First-principles data

Q: What does PBE+D3(BJ) give for ordered W0.5Mo0.5S0.5Se1.5 (Cm, No. 8) ((100) biaxial strain, ε∥ = -2.4%, ε⊥ = 0)?
A: The avg. NN distance rNN is 2.471 angstrom, the shortest Mo–neighbor distance in the first coordination shell is 2.393 angstrom and the maximum first-shell bond length around molybdenum is 2.519 angstrom.

Task: estimate the PBE result for InSc6YN8 (Pmm2, No. 25) ((001)-plane biaxial strain: +0.75%).
Answer: cell volume per atom 12.3 Å3/atom

Q: What does PBE+U give for Cr2MgO4 (I41/amd, No. 141)?
A: The maximum local spin moment is 2.930 μB.
Experiment gives it an ordered moment of 1.63 μB (for Cr, neutron powder diffraction).

Task: estimate the HSE06@PBE result for ordered Ba0.5Ca0.5ZrO3 (P4/mmm, No. 123).
Answer: computed Eg (direct) 5.457 eV

Task: estimate the GW (G0W0 from PBE) result for cubic ZrO2.
Answer: computed Eg (direct) 5.338 eV
As measured, ZrO2 (monoclinic, P21/c) has a smallest direct gap of 5.3 eV (electron energy loss spectroscopy).

Task: estimate the PW91 result for In4Ni (I4/mmm, No. 139).
Answer: computed bandgap 0.00 eV

Q: What does AM05 give for rock-salt CdTe (Fm-3m, No. 225)?
A: The density of states within about 0.2 eV of the Fermi energy is 0.447 states/eV per atom and the ⟨vF⟩ is 5.931 10⁵ m/s.

Task: estimate the r²SCAN result for PdNiGeSi (Pm) (-1% uniaxial strain along [100]).
Answer: cell volume per atom 14.0 Å3/atom

Task: estimate the PBE+D3 result for ordered CdS0.5Se0.5 (R3m, No. 160) ((0001)-plane biaxial strain: +1%).
Answer: hole eff. mass (directional harmonic avg.) 0.209 m0, E(ε) − E(0) 1.455 meV atom⁻¹ and average in-plane normal stress (+ tensile, − compressive) 0.847 GPa

Task: estimate the Stillinger-Weber (force field) result for HgZnTe2 (P3m1).
Answer: cell volume per atom 30.9 Å3/atom

Q: What does PBEsol give for Ga4Sb3Bi (Pmm2, No. 25) (at the lattice parameters of In4Sb3Bi)?
A: The avg. NN distance rNN is 2.830 angstrom and the average distance from the Ga site to its 4 nearest neighbors is 2.846 angstrom.

Q: What does PBEsol+SOC give for WMoTiSi3 (Amm2)?
A: The density of states within about 0.2 eV of the Fermi energy is 0.164 states/eV per atom.

Q: What does PBEsol give for SnCdAu3 (P3m1, No. 156) (shear strain of +1.2% between the [11-20] and [0001] directions) (remark: doubtful)?
A: The shortest Sn–neighbor distance in the first coordination shell is 2.761 angstrom.

Task: estimate the PBEsol result for Pd2PtCo3O6 (C2/m) (+1.5% biaxial strain in the (010) plane).
Answer: cell volume per atom 10.3 Å3/atom

Task: estimate the PET-OMat-S (machine-learned potential) result for Ga2Sc2Mg (P4/mbm, No. 127) ((001)-plane biaxial strain: +1%) (remark: doubtful: it relaxed to a cell whose proportions differ from the given one's by over 8%).
Answer: cell volume per atom 20.2 Å3/atom
Experimentally, unstrained Ga2Sc2Mg (P4/mbm) has a volume of 20.07 Å³/atom (293 K, diffraction).

Task: estimate the r²SCAN result for HgPbTe2 (R-3m, No. 166) (pressurized to 1 GPa).
Answer: (V − V0)/V0 -2.059 %

Q: What does PBE give for ordered InP0.5As0.5 (Cm, No. 8)?
A: The cell volume per atom is 28.0 Å3/atom.

Q: What does MACE-MPA-0 (machine-learned potential) give for TaNbN2 (Amm2) (-1% uniaxial strain along [100])?
A: The cell volume per atom is 10.8 Å3/atom.

Q: What does PET-OMat-S (machine-learned potential) give for Co7Mn (Cmm2, No. 35)?
A: The cell volume per atom is 10.9 Å3/atom.

Task: estimate the PBE result for 3C-GeC ((001)-plane biaxial strain: +1%).
Answer: computed Eg (direct) 2.966 eV

Q: What does PET-OMAD-S (machine-learned potential) give for Ga2In2N3Sb (Amm2, No. 38)?
A: The ΔEf is 0.18 eV atom⁻¹.

Q: What does PBE give for CrBe12 (I4/mmm, No. 139)?
A: The density of states within about 0.4 eV of the Fermi energy is 0.196 states/eV per atom, the degree of spin polarisation around EF is -6.70 % and the maximum local spin moment is 1.880 μB.

Q: What does r²SCAN give for SnZnN2 (Ima2, No. 46) (at the lattice parameters of ZnGeN2)?
A: The avg. NN distance rNN is 1.918 angstrom and the average distance from the Sn site to its 4 nearest neighbors is 1.977 angstrom.

Q: What does SevenNet-l3i5 (machine-learned potential) give for Al5As2Sb3 (I-4m2) (+0.5% biaxial strain in the (001) plane) (remark: without LO-TO splitting)?
A: The ω_max(Γ) is 328 cm-1.

Task: estimate the LDA result for ReWS4 (P-6m2, No. 187) (at the lattice parameters of WReSe4).
Answer: density of states within about 0.2 eV of the Fermi energy 0.455 states/eV per atom

Task: estimate the vdW-DF result for VNb (P21/m).
Answer: density of states within about 0.2 eV of the Fermi energy 1.738 states/eV per atom, ⟨vF⟩ 2.949 10⁵ m/s, G_VRH 24.03 GPa, aggregate Young's modulus Y (VRH) 68.69 GPa, ν (Hill average) 0.430 and longitudinal sound speed in the polycrystalline material 5.177 km/s
Experiment gives VNb (alloy, Im-3m) a shear modulus of 39.7 GPa (Hill average of constants from in-situ neutron diffraction), a Young's modulus of 109.7 GPa (Hill average of constants from in-situ neutron diffraction) and a Poisson's ratio of 0.381 (Hill average of constants from in-situ neutron diffraction).

Q: What does AM05 give for InLiBr2 (P4/mmm, No. 123)?
A: The electron effective mass is 0.33 m0.

Q: What does PBE+D3(BJ) give for NbScP2I2 (Pm, No. 6)?
A: The average distance from the I site to its 3 nearest neighbors is 2.974 angstrom.

Q: What does LDA give for a sheet of KI?
A: The computed bandgap is 3.98 eV.

Q: What does MACE-MPA-0 (machine-learned potential) give for Bi3Y4Sb (Pm-3m, No. 221)?
A: The cell volume per atom is 31.5 Å3/atom.

Task: estimate the PET-MAD-S 1.6 (machine-learned potential) result for rock-salt YS.
Answer: ΔEf -2.31 eV atom⁻¹

Task: estimate the GW (G0W0 from PBEsol) result for wurtzite BeTe (P63mc) (+0.75% biaxial strain in the (0001) plane).
Answer: computed Eg (direct) 3.581 eV
In experiments on unstrained BeTe (F-43m), the smallest direct gap is 4.2 eV.